Computed values

r²SCAN predicts that ScCoTiSi2 (C2/m) (+3% biaxial strain in the (100) plane) has a lattice parameter along the a axis of 9.470 Å, a b lattice parameter of 4.005 Å, a unit-cell edge length c of 9.463 Å, a theoretical density of 4.483 g cm⁻³, an avg. NN distance rNN of 2.450 Å and a min. Co–1NN distance of 2.253 Å.
GGA-PBEsol gives NaInAs (C2/m) (-1% biaxial strain in the (001) plane) a lattice parameter along the a axis of 10.77 Å, a b lattice parameter of 4.072 Å, a unit-cell edge length c of 7.690 Å, a theoretical density of 4.818 g cm⁻³, an avg. NN distance rNN of 2.796 Å and a min. In–1NN distance of 2.696 Å.
r²SCAN predicts that Ga₅N₂P₂Sb (No. 160) has a lattice parameter along the a axis of 3.673 Å, a unit-cell edge length c of 46.39 Å, a theoretical density of 5.151 g cm⁻³ and an avg. NN distance rNN of 2.157 Å.
GGA-PBEsol predicts that SrCoRh4P2 (Immm) has a lattice parameter along the a axis of 3.795 Å, a b lattice parameter of 6.750 Å, a unit-cell edge length c of 9.255 Å, a theoretical density of 8.687 g cm⁻³ and an avg. NN distance rNN of 2.354 Å.
GGA-PBEsol gives MnFe₂ (No. 69) (ε_biax = +1.6% in the (001) plane) a lattice parameter along the a axis of 2.804 Å, a b lattice parameter of 3.976 Å, a unit-cell edge length c of 11.76 Å, a theoretical density of 8.439 g cm⁻³, an avg. NN distance rNN of 2.405 Å and a min. Mn–1NN distance of 2.405 Å.
HSE gives Sr2CdZnO2S2 (P3m1) a lattice parameter along the a axis of 3.966 Å, a unit-cell edge length c of 12.02 Å, a theoretical density of 4.554 g cm⁻³ and an avg. NN distance rNN of 2.230 Å.
r²SCAN gives Cu3AgO4 (Fmmm) a lattice parameter along the a axis of 5.701 Å, a b lattice parameter of 6.387 Å, a unit-cell edge length c of 10.26 Å, a theoretical density of 6.443 g cm⁻³ and an avg. NN distance rNN of 1.945 Å.
HSE predicts that Mg₂HgZnSeTe₃ (No. 25) has a lattice parameter along the a axis of 4.451 Å, a b lattice parameter of 8.919 Å, a unit-cell edge length c of 6.283 Å, a theoretical density of 5.168 g cm⁻³ and an avg. NN distance rNN of 2.635 Å.
r²SCAN gives VMo₃ (No. 225) a lattice parameter along the a axis of 6.222 Å, a theoretical density of 9.342 g cm⁻³, an avg. NN distance rNN of 2.694 Å, a min. Mo–1NN distance of 2.694 Å and a maximum distance from Mo to its first-shell neighbors of 2.694 Å.
Experimentally, TaCoTe2 (P21/c) has a = 8.152, b = 6.265, c = 7.795 Å (298 K, powder X-ray diffraction, on the paper's own axes). r2SCAN+D3(BJ) predicts that TaCoTe2 (P21/c) (at 4.5 GPa) has a lattice parameter along the a axis of 7.877 Å, a b lattice parameter of 6.154 Å, a unit-cell edge length c of 7.603 Å, a theoretical density of 10.05 g cm⁻³, an avg. NN distance rNN of 2.513 Å and a min. Co–1NN distance of 2.470 Å.
r²SCAN predicts that Al₂Ga₂N₂PAs (No. 8) has a lattice parameter along the a axis of 9.958 Å, a b lattice parameter of 7.087 Å, a unit-cell edge length c of 7.064 Å, a theoretical density of 4.361 g cm⁻³, an avg. NN distance rNN of 2.075 Å and a cell angle beta (conventional cell) of 90.05 degrees.
GGA-PBEsol predicts that VIn₃O₆ (No. 146) (FM state) has a lattice parameter along the a axis of 5.416 Å, a unit-cell edge length c of 14.21 Å, a theoretical density of 6.783 g cm⁻³ and an avg. NN distance rNN of 2.045 Å.